Calculated properties

- AlSb in Pa-3: r2SCAN+D4 volume 27 Å³ per atom [experimental value: AlSb (F-43m): volume = 28.86 Å³/atom (diffraction)]
- Rb2ZrClBr5 in I4mm: PET-MAD-S 1.6 (machine-learned potential) volume 34 Å³ per atom
- NbO in Pm-3m: LDA volume 12 Å³ per atom [experimental value: volume = 12.44 Å³/atom (diffraction)]
- Bi2Se3 in P2_1/m, -4.5% (100) biaxial strain: r2SCANh+SOC volume 32 Å³ per atom [experimental value: unstrained Bi2Se3 (R-3m): volume = 28.38 Å³/atom (diffraction)]
- Ba2AlGa3Te8 in P-42m: PET-OMAD-S (machine-learned potential) volume 34 Å³ per atom
- AlB2-type TiB2 in P6/mmm: r²SCAN volume 9 Å³ per atom [experimental value: volume = 8.59 Å³/atom (diffraction)]
- ordered PbSe0.25Te0.75 in Cmmm: PET-MAD-S 1.6 (machine-learned potential) volume 34 Å³ per atom
- V5Mo2 in I4/mmm: PET-OMAD-S (machine-learned potential) volume 14 Å³ per atom